Calculated properties

In experiments on unstrained Se (trigonal selenium, P3121), the highest zone-centre phonon is 237 cm⁻¹ (single crystal, A1, Raman). With PBE+D3(BJ), we obtain for Se (space group P3121) (+4.5% biaxial strain in the (0001) plane) (remark: without LO-TO splitting) a highest optical phonon frequency at Γ of 212 cm^-1. Calculations on LiH2OCl (space group No. 63) (biaxial ε∥ = +0.75%, (100) plane) with DFT-r2SCAN (remark: without LO-TO splitting) yield a highest optical phonon frequency at Γ of 3526 cm^-1. With DFT-PBE, we obtain for ordered Hg0.5Zn0.5Se0.5Te0.5 (space group No. 160) (remark: without LO-TO splitting) a highest optical phonon frequency at Γ of 204 cm^-1. Calculations on Mg2SO (space group No. 123) (biaxial ε∥ = +0.5%, (001) plane) with DFT-PBEsol (remark: without LO-TO splitting) yield a highest optical phonon frequency at Γ of 489 cm^-1. With DFT-PBE, we obtain for rock-salt lanthanum monoxide (space group No. 225) (remark: without LO-TO splitting) a highest optical phonon frequency at Γ of 325 cm^-1. Calculations on WPt (space group No. 123) (-3% uniaxial strain parallel to [110]) with PET-OMat-S (machine-learned potential) (remark: without LO-TO splitting) yield a highest optical phonon frequency at Γ of 158 cm^-1. With SevenNet-l3i5 (machine-learned potential), we obtain for Hf3Zr2C4N (space group No. 160) (remark: without LO-TO splitting) a highest optical phonon frequency at Γ of 661 cm^-1. Calculations on MgCdCuO3 (space group No. 63) with PET-OMat-S (machine-learned potential) (remark: without LO-TO splitting) yield a highest optical phonon frequency at Γ of 591 cm^-1. With DFT-r2SCAN, we obtain for WC-type vanadium nitride (remark: without LO-TO splitting) a highest optical phonon frequency at Γ of 604 cm^-1. With MACE-MPA-0 (machine-learned potential), we obtain for Sr2Pb2As3Cl3 (space group No. 8) (remark: without LO-TO splitting) a highest optical phonon frequency at Γ of 197 cm^-1. Calculations on LaNi2 (space group No. 191) with DFT-PBEsol (remark: without LO-TO splitting) yield a highest optical phonon frequency at Γ of 248 cm^-1. In experiments on HfO2 (monoclinic, P21/c), the highest zone-centre phonon is 774 cm⁻¹ (highest Raman-active mode, Raman spectroscopy). With DFT-PBE, we obtain for cubic hafnium oxide (remark: without LO-TO splitting) a highest optical phonon frequency at Γ of 571 cm^-1. With DFT-r2SCAN, we obtain for LiBiGe2O6 (space group No. 123) (at a pressure of 12 GPa) (remark: without LO-TO splitting) a highest optical phonon frequency at Γ of 973 cm^-1. With PET-OMat-S (machine-learned potential), we obtain for rock-salt HfC (space group Fm-3m) (-1% biaxial strain in the (001) plane) (remark: without LO-TO splitting) a highest optical phonon frequency at Γ of 401 cm^-1. With PET-OMat-S (machine-learned potential), we obtain for Mn3Co (space group No. 123) (remark: without LO-TO splitting) a highest optical phonon frequency at Γ of 283 cm^-1. With PET-OMat-S (machine-learned potential), we obtain for V2Al (space group No. 136) (remark: without LO-TO splitting) a highest optical phonon frequency at Γ of 451 cm^-1. With PET-OMat-S+D3(BJ) (machine-learned potential), we obtain for InTe (indium monotelluride) (space group No. 12) (remark: without LO-TO splitting) a highest optical phonon frequency at Γ of 180 cm^-1. With PET-OMat-S+D3(BJ) (machine-learned potential), we obtain for ordered AlAs0.5P0.5 (space group No. 115) (in the Ga2AsP lattice) (remark: without LO-TO splitting) a highest optical phonon frequency at Γ of 420 cm^-1. Calculations on Co2RuSi (space group No. 225) with DFT (LDA) (remark: without LO-TO splitting) yield a highest optical phonon frequency at Γ of 268 cm^-1. With PBEsol+D3(BJ), we obtain for ordered AlAs0.5Sb0.5 (space group No. 160) (remark: without LO-TO splitting) a highest optical phonon frequency at Γ of 372 cm^-1. With SevenNet-0 (machine-learned potential), we obtain for HfCoPtSi2 (space group I-4m2) (remark: without LO-TO splitting) a highest optical phonon frequency at Γ of 545 cm^-1. Calculations on ordered FeSn0.25Si0.75 (space group No. 146) with SevenNet-0 (machine-learned potential) (remark: without LO-TO splitting) yield a highest optical phonon frequency at Γ of 368 cm^-1. Experimentally, CdGa2Te4 (I-4) has a highest zone-centre phonon of 234 cm⁻¹ (Raman scattering). Calculations on defect chalcopyrite cadmium gallium telluride (space group No. 82) with DFT (LDA) (remark: without LO-TO splitting) yield a highest optical phonon frequency at Γ of 222 cm^-1. When Si0.5Ge0.5 (diamond-type random alloy, Fd-3m) is measured, the highest zone-centre phonon is 490 cm⁻¹ (film, 300 K, Raman scattering). With Tersoff (force field), we obtain for SiGe (space group P3m1) (at 2 GPa) (remark: without LO-TO splitting) a highest optical phonon frequency at Γ of 520 cm^-1.